Computed values

Within PBEsol, Al5Cu2NiCoRu (Amm2, orthorhombic) is found to have a magnetic moment of 0.0 μB/atom.

Within PBEsol, CaUSi4 (C2/c) is found to have a magnetic moment of 0.4 μB/atom.

Within PBEsol, Fe5Al4Ge (P4/mmm) is found to have a magnetic moment of 0.3 μB/atom.

In the lab, Fe2AlB2 (Cmmm) shows a net moment of 0.48 μB/atom (at 2 K, by magnetometry, on a single crystal). Fe2AlB2 (Cmmm) (+5.4% shear strain between [100] and [001]) was studied in PBEsol, where its magnetic moment equals 0.5 μB/atom.

Within PBEsol, Fe2WNb3 (P4/mmm, tetragonal) (spins alternating (100) planes) is found to have a magnetic moment of 0.0 μB/atom.

Within PBEsol+U, wolframite-type MoMnO4 is found to have a magnetic moment of 0.8 μB/atom.

Within PBEsol, MoTaCr2C4 (P2/m, monoclinic) is found to have a magnetic moment of 0.4 μB/atom.

GdCoPb5 (P4/mmm) (+1% biaxial strain in the (001) plane) was studied in HISS, where its magnetic moment equals 1.3 μB/atom.

Within PBEsol, CuNiCo2 (P21/m, monoclinic) (-3% uniaxial strain along [100]) is found to have a magnetic moment of 0.9 μB/atom.

Ni5Pd4CoFe (Cm, monoclinic) (+1.5% biaxial strain in the (001) plane) was studied in r²SCAN, where its magnetic moment equals 0.9 μB/atom.

Within PBEsol+SOC, VPb2O4 (I4/mmm, tetragonal) is found to have a magnetic moment of 0.1 μB/atom.

Within PBEsol, FeGaSi (C2/m) is found to have a magnetic moment of 0.1 μB/atom.

Within r²SCAN, In4CoMn3 (P4/mmm, tetragonal) is found to have a magnetic moment of 1.5 μB/atom.

Within HSE06, CoKF3 (P4/mmm, tetragonal) is found to have a magnetic moment of 0.0 μB/atom.

NiPd4Co5 (P3m1, trigonal) (+2% uniaxial strain along [1-100]) was studied in LDA, where its magnetic moment equals 1.1 μB/atom.

Within BLYP+U+SOC, LaMg2Eu (Fm-3m, cubic) is found to have a magnetic moment of 1.8 μB/atom.

Ga4Ni4Ru3FeMn4 (P-43m, cubic) (+1.5% uniaxial strain along [111]) was studied in PBEsol, where its magnetic moment equals 1.0 μB/atom.

Within r²SCAN, BeMnSeTe (P3m1, trigonal) is found to have a magnetic moment of 1.2 μB/atom.

Mn2MgGeO6 (R3, rhombohedral) was studied in M06-SX, where its magnetic moment equals 0.2 μB/atom.

Within LDA, B19 AuTi (+1.5% uniaxial strain along [010]) is found to have a magnetic moment of 0.2 μB/atom.

Within PBEsol, Gadox (Gd2O2S) (+0.75% biaxial strain in the (11-20) plane) is found to have a magnetic moment of 2.8 μB/atom.

Within PBEsol, Al3Ni5 (P3m1, trigonal) is found to have a magnetic moment of 0.2 μB/atom.

VSnF5 (Immm, orthorhombic) (spins alternating (110) planes) was studied in LDA+U, where its magnetic moment equals 0.0 μB/atom.

Pu2Pt2In (P4/mbm) was studied in HSE06 (remark: not the ground state), where its magnetic moment equals 2.0 μB/atom.